Simulation summary

At the DFT-LDA level, rhombohedral BAlAsSb (R3m, #160) shows a calculated VBM–CBM gap of 0.74 eV.

According to PBE+D3(BJ), a nanosheet of monoclinic BiSb5Te9 (Cm, #8) (1 ML) has a calculated VBM–CBM gap of 0.77 eV.

According to PBE+D3(BJ), a nanosheet of γ-indium(II) selenide (R3m, #160) (1 ML) has a calculated VBM–CBM gap of 1.63 eV. Experiment gives InSe (rhombohedral gamma, R3m) a band gap of 1.34 eV (few layers, 12 nm, photoluminescence).

According to HSE06@PBE, diamond (carbon) has a calculated VBM–CBM gap of 5.25 eV. Experimentally, it has a band gap of 5.5 eV (diamond).

According to PW91, the (010) face of orthorhombic FeCoNi (Imm2, #44) (8.7 Å thick) has a calculated VBM–CBM gap of 0.00 eV.

At the DFT (PBE) level, monoclinic ScBS2O (Cc, #9) shows a calculated VBM–CBM gap of 2.12 eV.

At the DFT (PBEsol) level, the (0001) surface of D019 Ti3Sn (P63/mmc) (7.0 Å film) shows a calculated VBM–CBM gap of 0.00 eV.

At the DFT-LDA level, tetragonal SrRu2As2 (I4/mmm, #139) shows a calculated VBM–CBM gap of 0.00 eV. As measured, it has a band gap of 0 eV (a metal, no gap).

According to DFT (PBEsol), the (11-20) face of trigonal PdAuSn2 (P-3m1, #164) (8.3 Å thick) has a calculated VBM–CBM gap of 0.00 eV.

According to TPSS, the (110) face of cubic cadmium(II) selenide (F-43m, #216) (12.9 Å thick) has a calculated VBM–CBM gap of 1.37 eV. When bulk CdSe (sphalerite, F-43m) is measured, the band gap is 1.7 eV (300 K, direct).

According to DFT (PBEsol), tetragonal Hf2VRh (P4/mmm, #123) has a calculated VBM–CBM gap of 0.00 eV.

According to PBE0@PBE, cotunnite-type calcium dihydride has a calculated VBM–CBM gap of 4.84 eV.

According to DFT (PBE), the (010) face of orthorhombic In2GaAs2Sb (Imm2, #44) (6.5 Å thick) has a calculated VBM–CBM gap of 0.32 eV.

At the DFT (PBE) level, the (11-20) face of hexagonal CoPd (P-6m2, #187) (9.3 Å thick) shows a calculated VBM–CBM gap of 0.00 eV. Experimentally, bulk Pd0.5Co0.5 (alloy) has a band gap of 0 eV (metallic, no gap).

At the r2SCAN meta-GGA level, a (110) film of MgO (about 8 Å thick, with Cd for the outermost Mg) shows a calculated VBM–CBM gap of 1.31 eV.

According to rev-vdW-DF2, a sheet of PtS2 (P-3m1) (5 layers) has a calculated VBM–CBM gap of 0.31 eV. Measurements on PtS2 (1T layered, P-3m1) find a band gap of 1.03 eV (few layers, film, 3.8 nm, 77 K, STS).